Sr₂Lu₂AgAuS₆ (Amm2, #38) was studied in r2SCAN+D4, where its calculated E_gap equals 2.17 eV.
HfNi₆Sn (P-6m2, #187) was studied in HSE12, where its calculated E_gap equals 0.00 eV.
Within TASK, K₂LiAs (R3m, #160) (on the lattice of K2LiSb) is found to have a calculated E_gap of 2.02 eV.
Within HSE06, Tl₂HgSiSe₄ (I-42m, #121) (+1.2% shear strain between [110] and [001]) is found to have a calculated E_gap of 1.45 eV.
Experiment gives BiSI (Pnma) a band gap of 1.63 eV (band-edge photoluminescence peak at room temperature). bismuth sulfide iodide (C2/m, #12) was studied in RS-DDH, where its calculated E_gap equals 2.23 eV.
Cd2MgSe3 (Imm2) was studied in HSE06, where its calculated E_gap equals 2.14 eV.
Within optPBE-vdW, MgScRh (I4mm) is found to have a calculated E_gap of 0.00 eV.
Experiment gives unstrained TiSe2 (1T, normal (undistorted) phase, P-3m1) a band gap of 0.08 eV (single crystal, ARPES). Within r²SCAN, 1T-titanium diselenide (+2.4% uniaxial strain along [1-100], other dimensions held) is found to have a calculated E_gap of 0.00 eV.
Within optB88-vdW, BaRh₂GaAs (I4mm, #107) (+1% biaxial strain in the (100) plane) is found to have a calculated E_gap of 0.00 eV.
Ti₂CN (Pnnm, #58) (on the lattice of Zr2CN) was studied in PBEsol, where its calculated E_gap equals 0.00 eV.
Within HISS, Cs4Ca2MgZnAs4 (I-42m) is found to have a calculated E_gap of 1.88 eV.
Ga₄TeSe₂S (Pm, #6) was studied in HISS+SOC, where its calculated E_gap equals 1.86 eV.
Within r2SCAN+D3(BJ), GeSiO4 (Cc) is found to have a calculated E_gap of 5.34 eV.
Within MS0, CuAu-ordered AlGaN2 (P-4m2) is found to have a calculated E_gap of 3.22 eV.
AlGaP₂O₈ (C2, #5) was studied in HSE06, where its calculated E_gap equals 7.00 eV.
Within HSE06, MnCo₄Ga₃ (R-3m, #166) (-1.2% biaxial strain in the (0001) plane) is found to have a calculated E_gap of 0.00 eV.
Ta₂Nb₂VN₅ (P-6m2, #187) was studied in HSE06, where its calculated E_gap equals 0.00 eV.
Within HSE06, ZrPtNiZn (I-4m2, #119) is found to have a calculated E_gap of 0.00 eV.
Within rSCAN, MnPd₂Ga (Fm-3m, #225) is found to have a calculated E_gap of 0.00 eV.
Within HSE06+D3(BJ), Pt₂Pd₂Te₆SeS (Cm, #8) is found to have a calculated E_gap of 0.00 eV.
K2WOCl5 (I4mm) was studied in BLYP, where its calculated E_gap equals 0.00 eV.
Within HSEsol, double perovskite strontium aluminum tantalate is found to have a calculated E_gap of 5.11 eV.
CsLaTi₂O₆ (C2/m, #12) was studied in PBEsol, where its calculated E_gap equals 3.39 eV.
Within B1WC, Pb₃HgS₂Te₂ (P3m1, #156) is found to have a calculated E_gap of 0.69 eV.